First-principles data

Formula	Symmetry	System	Functional	Average volume per atom [A^3/atom]	measured
CdMgZn2Te4	Pmm2, no. 25	+4.5% [010] uniaxial strain	MACE-MPA-0 (machine-learned potential)	33	-
Li4NCl	R-3m, no. 166	-3% (0001) biaxial strain	PBE	12	-
InMgBiH6	P3m1, no. 156	-	WC	14	-
GaTiTaO6	P4_2nm, no. 102	-	PBE	11	-
Cs4BaBr6	R-3c, no. 167	+2.4% [11-20] uniaxial strain	PBE	48	-
magnesium metagermanate	C2/m, no. 12	-	rigid-ion Morse (force field)	11	MgGeO3 (C2/c): volume = 10.88 Å³/atom (293 K, diffraction)
BiSbS2I2	Pmn2_1, no. 31	+1% [100] uniaxial strain	PBE+D3(BJ)	29	-
VWS2Se2	P3m1	-	PBE+D3(BJ)	18	-
ZnSnO2	P4mm, no. 99	pressurized to 2 GPa	LDA	15	-
Cd4SeSTe2	Pm, no. 6	-1.2% (001) biaxial strain	PBEsol	30	-
Ti2GeSi3	C222	-	MACE-MPA-0 (machine-learned potential)	15	-
NaLiBi2O6	R3	-	MACE-MPA-0 (machine-learned potential)	13	-
Ge3Si	P-6m2, no. 187	-2% [0001] uniaxial strain	r2SCAN	22	-
GeSi2O6	C222, no. 21	-	PBE+D3(BJ)	15	-
Rb2Sr2Cl3I3	Pmmm, no. 47	-	rev-vdW-DF2	44	-
In2GaAl3N6	P3m1, no. 156	-	PBE	13	-
Ti6CN5	C2/m, no. 12	+1.5% (100) biaxial strain	PET-OMat-S (machine-learned potential)	10	-
α-rhodium(III) oxide	-	-	MACE-MPA-0+D3(BJ) (machine-learned potential)	11	-
alpha-lead fluoride	-	-	PBEsol	16	volume = 15.91 Å³/atom (diffraction)
MnCoPd3Pt3	Pmm2, no. 25	-	SevenNet-l3i5 (machine-learned potential)	15	-
Ni3Sn2Sb2	C2/m, no. 12	-	PBE	19	-
tin disulfide	Fd-3m, no. 227	-1% [110] uniaxial strain	PBEsol	23	-
Nb4CN3	P-3m1, no. 164	+1.5% [0001] uniaxial strain	SevenNet-0 (machine-learned potential)	11	-
tetragonal bismuth ferrite	-	pressurized to 3 GPa	rev-vdW-DF2	13	BiFeO3 (R3c) at ambient pressure: volume = 12.46 Å³/atom (298 K, diffraction)